Calculated properties

Compound	Space group	Case	Functional	Result	observed
NbPt	Pmmm	(001) surface	r2SCAN meta-GGA	surface energy 1.86 J/m2	-
La12PuIr5O36	P-1	-	HSE06 hybrid DFT	calculated band gap 1.17 eV	-
tetragonal TaMoO4	I4_1md, No. 109	-	r2SCAN meta-GGA	magnetic moment 0.00 μB/atom	-
BeZrTe	Cmcm	-	r²SCAN+rVV10	density 6.17 g/cm³; cohesive energy 4.88 eV/atom; states at Fermi level 0.205 per eV per atom	-
tetragonal Ti4W8Au3	I4/mmm, No. 139	-	r²SCAN, at 300 K with vibrations	volume at 300 K with vibrations by r2SCAN 16.24 Å³ per atom	-
hexagonal WRu7	P-6m2, No. 187	-	r2SCAN meta-GGA	shear modulus 198 GPa; Young's modulus 496 GPa	-
monoclinic GaTeI	P2_1/c, No. 14	-	r²SCAN+D4	density 5.03 g/cm³; energy above competing phases -34 meV/atom	GaTeI (phase not stated): density 4.75 g/cm³
orthorhombic Ba2LuH3O2	Cccm, No. 66	-	DD-RSH-CAM with spin-orbit coupling	calculated band gap 5.01 eV	-
Al8SnO14	C2/m	-	r2SCAN meta-GGA	volume 10.1 Å³/atom	-
rhombohedral NiO2	R-3m, No. 166	neutral oxygen vacancy defect (VO), O-rich	r²SCAN+U	formation energy 1.83 eV	-
orthorhombic MgZn2S3	Cmc2_1, No. 36	-	r2SCAN meta-GGA	bulk modulus 71 GPa	-
PbO2	I4/m	-	r2SCAN meta-GGA	density 7.49 g/cm³; energy above competing phases 76 meV/atom; cohesive energy 3.72 eV/atom	PbO2 (P42/mnm): cohesive energy 3.34 eV per atom (heats of formation); PbO2 (phase not stated): density 9375 kg/m³ (tetragonal)
orthorhombic LaTeI	Pnma, No. 62	-	r²SCAN+rVV10	volume 38.6 Å³/atom	-
tetragonal W2Si	P4_2/mnm, No. 136	-	r2SCAN meta-GGA	shear modulus 137 GPa; Young's modulus 354 GPa	-
cubic Ca2AuSb	Fm-3m, No. 225	-	r2SCAN meta-GGA	density 6.31 g/cm³; energy above competing phases 48 meV/atom; cohesive energy 3.56 eV/atom	-
monoclinic Ac2Mo3O12	C2/c, No. 15	-	r2SCAN meta-GGA	magnetic moment 0.00 μB/atom	-
Zn18InZr20N40	P1	-	r2SCAN meta-GGA	volume 12.5 Å³/atom	-
Zr2TaC2	C2/c	-	r2SCAN meta-GGA	formation energy -0.81 eV/atom	-
trigonal InTe2	P-3m1, No. 164	(0001) surface	rev-vdW-DF2	work function 5.47 eV	-
rhombohedral Hf2In2N	R-3m, No. 166	-	r2SCAN meta-GGA	formation energy -0.89 eV/atom	-
trigonal FeNi2	P-3m1, No. 164	-	r2SCAN meta-GGA	magnetic moment 1.41 μB/atom	FeNi2 (alloy, Fm-3m): saturation moment per atom 1.444 μB (2 K, SQUID)
tetragonal KInGe4Se10	I-4, No. 82	-	HSE06 hybrid DFT	calculated band gap 2.63 eV	-
monoclinic Ca3Gd9Al13Si7O44N4	C2, No. 5	-	PBEsol, at the excited state's structure	depth of Ce³⁺'s 5d level below the conduction band 0.64 eV	-
TiVGaC	P63mc	neutral C vacancy	r2SCAN meta-GGA	change of the net moment by a vacancy 3.09 μB	-